RhPt3 in Pm-3m
functional: r2SCAN-L
atomic volume: 15.3 Å³ per atom

Rh2O3(III)-type indium oxide
functional: DD-RSH-CAM
theoretical smallest valence-to-conduction band gap at the same k-point: 3.634 eV
measured: In2O3 (cubic bixbyite, Ia-3): band gap = 2.9 eV

Cu4Si2SeSTe4 in Cm
functional: HSE06 hybrid DFT
density of states N(E) averaged over approximately E_F ± 0.4 eV: 0.148 states/eV per atom

Hf3V4N7 in C2/m
functional: HISS
density of states N(E) averaged over approximately E_F ± 0.4 eV: 0.127 states/eV per atom

alpha-oxygen
functional: MN15-L
magnetic moment per atom: 1.00 μB/atom

Y2FeC2 in C2/m
functional: PET-OMat-S (machine-learned potential)
bulk modulus: 104 GPa

Te3As4 in R-3m
functional: BEEF-vdW
remark: doubtful: the k-mesh, or the interpolation on it, may be too coarse
density of states N(E) averaged over approximately E_F ± 0.4 eV: 0.201 states/eV per atom

Zr2FeIr2CoAl2 in P-4m2, +0.5% uniaxial deformation along [001]
functional: HSE06 hybrid DFT
density of states N(E) averaged over approximately E_F ± 0.2 eV: 0.109 states/eV per atom
DOS spin polarization near E_F: 100 %
maximum local spin moment: 1.611 μ_B

AuAgF6 in P3
functional: SevenNet-l3i5+D3(BJ) (machine-learned potential)
remark: doubtful: it relaxed to a cell whose proportions differ from the given one's by over 8%
atomic volume: 15.2 Å³ per atom

Be2Hf in P6/mmm, +0.75% uniaxial deformation along [11-20]
functional: r2SCAN meta-GGA
density of states N(E) averaged over approximately E_F ± 0.2 eV: 0.490 states/eV per atom
average Fermi velocity: 5.533 10⁵ m/s
ΔE vs. the undeformed cell: 0.499 meV/atom
longitudinal stress in uniaxial tension (+) or compression (−): 1.800 GPa

Ti3Ni4 in R-3, P = 12 GPa
functional: GGA-PBEsol
atomic volume: 11.9 Å³ per atom
measured: Ti3Ni4 (R-3) at ambient pressure: volume = 13.03 Å³/atom (293 K, diffraction)

Sc2Co3Ga in R-3m
functional: MACE-MPA-0 (machine-learned potential)
G_Hill: 45.35 GPa
VRH Young's modulus: 121.3 GPa
c11: 207.1 GPa
c12: 93.17 GPa
c13: 83.00 GPa
c33: 188.1 GPa

Sr2NiPdS4 in C2/m, same cell size and shape as Sr2NiPdSe4
functional: r2SCAN meta-GGA
average nearest-neighbor distance: 2.488 angstrom
average of the 2 shortest interatomic distances from the S site: 2.317 angstrom

C16H4F6P2O2 in P-1
functional: HSE06+D3(BJ)
remark: without LO-TO splitting
top zone-centre optical mode: 3254 cm^-1

Pt2ZnGe2 in P-3m1, P = 8 GPa
functional: HSEsol
atomic volume: 15.6 Å³ per atom

PdCoSn in P4/nmm
functional: GGA-PBEsol
ρ: 10.03 g cm⁻³
average nearest-neighbor distance: 2.612 angstrom
lattice parameter along the a axis: 3.844 angstrom
c-axis lattice parameter: 6.363 angstrom
average of the 12 shortest interatomic distances from the Co site: 2.683 angstrom